Q: What does SevenNet-0 (machine-learned potential) give for HfAgGa2 in P4/mmm (+3% biaxial strain in the (001) plane)?
A: The energy relative to the unstrained structure is 8.314 meV atom⁻¹ and the mean in-plane stress (negative in compression) is 2.328 GPa.

Q: What does DFT (PBEsol) give for GaB3P4 in P-43m (remark: doubtful: the gap is so narrow that the bands may be inverted)?
A: The electron effective mass m* is 0.23 m₀.

Task: estimate the DFT (PBE) result for a 2D slab of Sn4Se3S3Te2.
Answer: electronic density of states near the Fermi level (within about 0.2 eV) 0.228 states/eV per atom

Q: What does DFT (PBEsol) give for ordered Ge0.75Si0.25 in P-4m2 (-1% biaxial strain in the (100) plane)?
A: The length of lattice vector c is 5.553 Å, the ρ is 4.674 g/cm³, the average nearest-neighbor distance ⟨d_NN⟩ is 2.409 Å, the shortest Si–X distance (X in the first shell) is 2.397 Å, the longest Si bond length in the first coordination shell is 2.409 Å and the out-of-plane strain normal to (100) is 0.512 %.

Task: estimate the DFT (PBEsol) result for Rb2BrI in P4/mmm (on the lattice of Cs2BrI).
Answer: softest optical mode frequency at q = 0 (negative if unstable) 20.93 cm⁻¹ and mean high-frequency relative permittivity 2.518

Q: What does DFT (PBEsol) give for antifluorite diberyllium carbide (+2.4% biaxial strain in the (110) plane, other dimensions held)?
A: The average nearest-neighbor distance ⟨d_NN⟩ is 1.881 Å, the shortest Be–X distance (X in the first shell) is 1.881 Å and the longest Be bond length in the first coordination shell is 1.916 Å.

Task: estimate the DFT (PBEsol) result for MgCd2HgTe4 in Pm.
Answer: electron effective mass m* 0.07 m₀

Task: estimate the DFT (PBEsol) result for orthorhombic silver aluminum oxide (+2.4% biaxial strain in the (010) plane, other dimensions held).
Answer: calculated lowest direct band-gap energy E_dir 0.887 eV

Task: estimate the mBJ result for SiGe in Pmma.
Answer: calculated lowest direct band-gap energy E_dir 1.269 eV

Q: What does DFT (r2SCAN) give for Si7C in C2/m (+1.5% biaxial strain in the (001) plane)?
A: The average volume per atom is 17.8 A^3/atom.

Q: What does DFT (PBE) give for a 2D slab of VSn3S8?
A: The average nearest-neighbor distance ⟨d_NN⟩ is 2.489 Å, the thickness between the outermost atoms is 2.994 Å, the length of lattice vector a is 7.277 Å and the average V-site bond length (6 nearest neighbors) is 2.425 Å.

Task: estimate the DFT (r2SCAN) result for HfSnO4 in P2_1/m.
Answer: electron effective mass m* 0.45 m₀

Task: estimate the DFT (PBEsol) result for a 2D slab of SnSeS.
Answer: calculated lowest direct band-gap energy E_dir 1.361 eV

Q: What does DFT (PBE) give for CuPt-ordered In0.5Ga0.5Sb in R3m (at 6 GPa)?
A: The length of lattice vector a is 4.363 Å, the length of lattice vector c is 21.47 Å, the ρ is 6.023 g/cm³, the average nearest-neighbor distance ⟨d_NN⟩ is 2.637 Å, the shortest Ga–X distance (X in the first shell) is 2.594 Å and the longest Ga bond length in the first coordination shell is 2.639 Å.

Task: estimate the PET-MAD-S 1.6 (machine-learned potential) result for BaLu2Hf in P-6m2.
Answer: E_f 0.23 eV/atom

Task: estimate the EAM (force field) result for PdCo2Pt3Ni2 in P4mm.
Answer: Hill shear modulus 60.82 GPa, aggregate Young's modulus Y (VRH) 166.3 GPa, C11 305.8 GPa, C12 143.1 GPa, C13 188.0 GPa and C33 236.0 GPa

Task: estimate the TPSS result for ordered NiGe0.25Si0.75 in R3.
Answer: electronic density of states near the Fermi level (within about 0.2 eV) 0.346 states/eV per atom

Q: What does revPBE give for β-LiAl in Fd-3m (-0.75% biaxial strain in the (001) plane)?
A: The average volume per atom is 16.3 A^3/atom.

Task: estimate the WC result for La2NiSiS6 in P4/mmm.
Answer: electronic density of states near the Fermi level (within about 0.2 eV) 0.348 states/eV per atom

Q: What does DFT (PBEsol) give for CuPt in P-6m2?
A: The ρ is 15.97 g/cm³, the length of lattice vector a is 2.689 Å, the length of lattice vector c is 4.294 Å and the average Cu-site bond length (12 nearest neighbors) is 2.669 Å.
Measurements on CuPt (rhombohedral mineral, R-3m) find a density of 15.63 g/cm³ (calculated from X-ray cell).

Q: What does PET-MAD-S 1.6 (machine-learned potential) give for K3Na2Br5 in I4/mmm?
A: The average volume per atom is 32.4 A^3/atom.

Task: estimate the DFT (PBE) result for PbB2SnO6 in R-3.
Answer: calculated E_gap 3.14 eV

Task: estimate the DFT (LDA) result for In2Al2P3Sb in Pm (remark: without LO-TO splitting).
Answer: top zone-centre optical mode 381 cm⁻¹

Q: What does DFT (r2SCAN) give for V4MnO10 in C2/m?
A: The magnetic moment is 0.47 μB per atom.

Task: estimate the DFT (PBEsol) result for cubic palladium disulfide.
Answer: average volume per atom 16.7 A^3/atom
When PdS2 (Pbca) is measured, the volume is 18.99 Å³/atom (diffraction).

Task: estimate the DFT (PBEsol) result for TaTi2PdSi4 in Pmmm.
Answer: length of lattice vector a 3.663 Å, unit-cell edge length b 4.363 Å, length of lattice vector c 7.221 Å, ρ 7.130 g/cm³, average nearest-neighbor distance ⟨d_NN⟩ 2.555 Å and shortest Si–X distance (X in the first shell) 2.538 Å

Q: What does DFT (PBE) give for La2ScAlO6 in P4/mmm?
A: The calculated E_gap is 2.99 eV.

Q: What does vdW-DF-C09 give for 1T-tin(IV) sulfide?
A: The Hill shear modulus is 26.23 GPa, the aggregate Young's modulus Y (VRH) is 64.94 GPa, the C11 is 129.1 GPa, the C12 is 34.28 GPa and the C13 is 19.81 GPa.

Q: What does DFT (PBE) give for PbGe3 in P-4m2?
A: The electronic density of states near the Fermi level (within about 0.2 eV) is 0.144 states/eV per atom, the Hill shear modulus is 24.97 GPa, the aggregate Young's modulus Y (VRH) is 63.02 GPa, the C11 is 79.53 GPa, the C12 is 21.14 GPa and the C13 is 31.91 GPa.

Q: What does CHGNet 0.3.0 (machine-learned potential) give for delta-tungsten mononitride (+3% biaxial strain in the (0001) plane)?
A: The average volume per atom is 10.6 A^3/atom.
In experiments on unstrained WN (P-6m2), the volume is 10.23 Å³/atom (diffraction).

Task: estimate the DFT (r2SCAN) result for Ru5Ni in P-6m2.
Answer: electronic density of states near the Fermi level (within about 0.2 eV) 0.896 states/eV per atom

Task: estimate the PBE+D3(BJ) result for MoReS4 in Pm (+1% biaxial strain in the (001) plane).
Answer: length of lattice vector a 5.516 Å, unit-cell edge length b 3.146 Å, length of lattice vector c 6.233 Å, ρ 6.592 g/cm³, average nearest-neighbor distance ⟨d_NN⟩ 2.388 Å and shortest Mo–X distance (X in the first shell) 2.399 Å